DFT results

Formula	Symmetry	Case	observed	Method	Remark	Result
I	C2, No. 5	v_I (q = 0) (site 1 of 4), periodic cell with 24 atoms	undoped I (phase not stated): band gap = 1.3 eV (approximate)	PBE0	-	calculated largest gap near E_F 0.833 eV; calculated ε(lowest unoccupied) − ε(highest occupied) 0.676 eV; total spin moment m_s of the cell 1 Bohr magnetons; largest atomic spin magnetic moment 0.150 Bohr magnetons
BiSb5Se3Te6	P3m1	-	-	CAM-B3LYP	-	calculated largest gap near E_F 2.842 eV; calculated ε(lowest unoccupied) − ε(highest occupied) 2.842 eV
RaMnTeO₆	P312, No. 149	-	-	DD-RSH-CAM	-	calculated largest gap near E_F 4.959 eV; calculated ε(lowest unoccupied) − ε(highest occupied) 4.959 eV; largest atomic spin magnetic moment 3.041 Bohr magnetons
Mg₄NiO₅	C2/m, No. 12	-	-	DFT (PBEsol)	-	calculated largest gap near E_F 1.419 eV; calculated ε(lowest unoccupied) − ε(highest occupied) 1.419 eV
WMo₄Se₁₀	Cm, No. 8	-	Mo0.8W0.2Se2 (alloy, P63/mmc): smallest direct gap = 1.55 eV (single crystal, 300 K, A exciton transition energy, exciton binding not added, piezoreflectance)	DFT-LDA	-	calculated largest gap near E_F 0.839 eV; calculated ε(lowest unoccupied) − ε(highest occupied) 0.839 eV
SrI4	P-1	neutral I vacancy (next to 1 I and 3 Sr), 30-atom cell	-	DFT (PBEsol)	doubtful	calculated largest gap near E_F 0.613 eV
AgCl	R3m, No. 160	-	AgCl (Fm-3m): band gap = 3.25 eV	DSH	-	calculated largest gap near E_F 4.351 eV; calculated ε(lowest unoccupied) − ε(highest occupied) 4.351 eV
Cs₃CdH₅	I4/mcm, No. 140	-	-	N12-SX	-	calculated largest gap near E_F 3.631 eV; calculated ε(lowest unoccupied) − ε(highest occupied) 3.631 eV